Computed values

Task: estimate the r2SCAN+rVV10 result for BaPtAuBiSb (P2_1/m).
Answer: volume 26.0 Å³ per atom

Task: estimate the r2SCAN+rVV10 result for TlCuZrTeS2 (Cmcm).
Answer: volume 24.9 Å³ per atom

Task: estimate the DFT (r2SCAN) result for ZrTa2Mn9 (R-3m).
Answer: volume 14.7 Å³ per atom

Task: estimate the DFT (r2SCAN) result for Y2CoIr4P3 (P-4m2).
Answer: volume 15.9 Å³ per atom

Q: What does r2SCAN+rVV10 give for CH8N10 (P-1)?
A: The volume is 9.0 Å³ per atom.
Experimentally, it has a volume of 9.55 Å³/atom (173 K, diffraction).

Task: estimate the DFT (r2SCAN) result for LiTaSeS (P6_3mc).
Answer: volume 16.8 Å³ per atom

Task: estimate the r2SCAN+U+rVV10 result for BiMnBr5 (C2/c).
Answer: volume 35.1 Å³ per atom

Q: What does r2SCAN+rVV10 give for C19H12O2S (P-1)?
A: The volume is 9.6 Å³ per atom.

Q: What does DFT (r2SCAN) give for YMo2B6 (Immm)?
A: The volume is 10.3 Å³ per atom.

Q: What does r2SCAN+U give for RbNpNbO6 (Imma)?
A: The volume is 17.1 Å³ per atom.

Q: What does r2SCAN+rVV10 give for Nd2B6O10(OH)4·H2O (C2/c)?
A: The volume is 9.3 Å³ per atom.
Experiment gives it a volume of 9.48 Å³/atom (293 K, diffraction).

Task: estimate the DFT (r2SCAN) result for zirconium diarsenide (P4/nmm).
Answer: volume 19.3 Å³ per atom
When ZrAs2 (Pnma) is measured, the volume is 18.87 Å³/atom (diffraction).